Simulation summary

With r²SCAN+U+rVV10, we obtain for delafossite FeCuO2 a bulk modulus of 163 GPa. In experiments on it, the bulk modulus is 156 GPa (3-layer polytype, powder, high-pressure XRD to 10 GPa).
With vdW-DF-cx, we obtain for PbS2 (P6_3mc) a formation energy of -0.03 eV per atom.
With r²SCAN+rVV10, we obtain for BaAs2P (C2/m) a formation energy of -0.79 eV per atom.
With r2SCAN, we obtain for PtIr16Hf15La8 (P-4m2) a formation energy of -0.89 eV per atom.
With HSE06, we obtain for CuSbS (Pnma) a computed band gap of 0.58 eV.
With r2SCAN, we obtain for Nb10Sr22O47 (P1) a shear modulus of 39 GPa and a Young's modulus of 99 GPa.
Calculations on the (01-18) face of Hf3MgN4 (R-3m) with r2SCAN yield a surface energy of 1.53 J/m².
Calculations on Ga4CdSb4Se (R3m) with a fit to the RPA's screening (on r²SCAN's bands) yield an inverse range of the screening of 1.14 Å⁻¹.
With r2SCAN, we obtain for Al2Mn3Ge (Cmmm) an elongation of the equilibrium shape of 1.09, a flatness of the equilibrium shape of 1.09, a mean surface energy of the equilibrium shape of 1.258 J/m² and a formation energy of a 5 nm particle of -0.102 eV per atom.
With G0W0@r²SCAN, we obtain for Na3BN2 (P2_1/c) a computed least direct gap by G0W0 with spin-orbit coupling of 4.20 eV and a computed excess of the least direct gap over the band gap by G0W0 with spin-orbit coupling of 0.17 eV.
With HSE06, we obtain for GaZnCuS3 (I-42d) a volume of 19.3 Å³ per atom.
With r²SCAN+U+rVV10, we obtain for the (100) face of cubic TiSrO3 (Pm-3m) a surface energy of 1.46 J/m².
Calculations on the (0001) face of AlAcSr (P6_3/mmc) with r2SCAN (remark: perhaps lowered by a distortion) yield a surface energy of 0.71 J/m².
Calculations on MnK2P2 (Ibam) with r2SCAN yield a shear modulus of 10 GPa and a Young's modulus of 26 GPa.
Calculations on the (20-21) surface of YAuO2 (P63/mmc) with r2SCAN (remark: may be polar) yield a surface energy of 1.04 J/m².
With r2SCAN, we obtain for LaAu3Zn2 (P6/mmm) a density of 12.01 g/cm³, an energy above competing phases of 102 meV/atom, a cohesive energy of 3.37 eV/atom and a states at Fermi level of 0.46 per eV per atom.
With r²SCAN, against HSE06's band edges, we obtain for Cr_Ti in Ti3HfO8 (P2/c) a defect's donor level, below the conduction-band bottom of 2.82 eV, a defect's acceptor level, above the valence-band top of 2.04 eV and a defect's deepest level, from the nearer band edge of 2.04 eV.
With HSE06, we obtain for orthorhombic YLaO3 (Pnma) a computed least direct gap of 6.36 eV, a computed band gap with spin-orbit coupling of 6.34 eV, a density of 6.04 g/cm³ and an energy above competing phases of 31 meV/atom.
Calculations on MgBiS2Br (C2/m) with G0W0 with spin-orbit coupling yield a computed band gap of 2.97 eV.
Calculations on AgGeAsSe (R3m) with r2SCAN yield a net magnetic moment of 0.00 μB per atom.
Calculations on AlGaAg2O4 (P-3m1) with HSE06 yield a net magnetic moment of 0.00 μB per atom.
Calculations on MgCu2GeSe4 (I-4) with DD-r²SCANH with spin-orbit coupling yield an excess of the least direct gap over the band gap by DD-r2SCANH of 0.00 eV.
With r2SCAN, we obtain for the (001) face of VLaO4 (I4_1/a) an adsorption energy of whole H2 in r2SCAN of -0.11 eV.
Calculations on SnCdLi2Te4 (I-4) with the study of doping limits (r²SCAN+rVV10, against HSE06's band edges) yield a n-type doping limit below the conduction-band bottom of 0.56 eV and a p-type doping limit above the valence-band top of 0.67 eV.